DFT results

- CsFeF3 (No. 8): r2SCAN meta-GGA net magnetic moment 0.00 μB/atom; vs observed: CsFeF3 (6H, P63/mmc): saturation moment per atom 0.28 μB
- Hf5Sn3 (No. 193): r2SCAN meta-GGA net magnetic moment 0.00 μB/atom
- BaHfCl6 (No. 176): r²SCAN+rVV10 net magnetic moment 0.00 μB/atom
- Ca4NiCo2O9 (No. 1): r2SCAN meta-GGA net magnetic moment 0.00 μB/atom
- MnVO3 (Cc): r2SCAN meta-GGA net magnetic moment 1.20 μB/atom
- Nb2Ni3Sb3 (Imm2): r2SCAN meta-GGA net magnetic moment 0.00 μB/atom
- AgS4 (C2/c): DFT (PBE) net magnetic moment 0.00 μB/atom
- Cs2RhPdH6 (No. 225): r2SCAN meta-GGA net magnetic moment 0.00 μB/atom
- Mn2PtTe3I2 (No. 194): r²SCAN+rVV10 net magnetic moment 0.00 μB/atom
- BaThF6 (No. 5): r2SCAN meta-GGA net magnetic moment 0.00 μB/atom
- Tl3YBr6 (No. 14): r²SCAN+rVV10 net magnetic moment 0.00 μB/atom
- BaPb2I3Cl3 (No. 174): HSE06+D3 net magnetic moment 0.00 μB/atom
- CrMo2S4 (C2/m): r²SCAN+rVV10 net magnetic moment 0.00 μB/atom
- Ca3MoN4 (No. 121): DFT (PBE) net magnetic moment 0.00 μB/atom
- α-MnAs (P63/mmc): DFT (PBE) net magnetic moment 1.43 μB/atom; vs observed: saturation moment per atom 1.8 μB (polycrystal, 2 K, SQUID magnetometry)
- LiBO2 (Pna21): r2SCAN meta-GGA net magnetic moment 0.00 μB/atom
- potassium dititanate (No. 12): r2SCAN meta-GGA net magnetic moment 0.00 μB/atom
- CsBi2ClF6 (No. 164): r²SCAN+rVV10 net magnetic moment 0.00 μB/atom
- NaMnAs (P4/nmm): r²SCAN+rVV10 net magnetic moment 0.00 μB/atom
- ordered Na0.5Li0.5CuO (No. 44): r2SCAN meta-GGA net magnetic moment 0.00 μB/atom
- C15 LaPt2 (Fd-3m): r2SCAN meta-GGA net magnetic moment 0.00 μB/atom
- CrOF (P-3): r²SCAN+rVV10 net magnetic moment 0.00 μB/atom
- strontium nitride fluoride (No. 166): r²SCAN+rVV10 net magnetic moment 0.00 μB/atom
- rock-salt tin(II) selenide (No. 225): DFT (PBE) net magnetic moment 0.00 μB/atom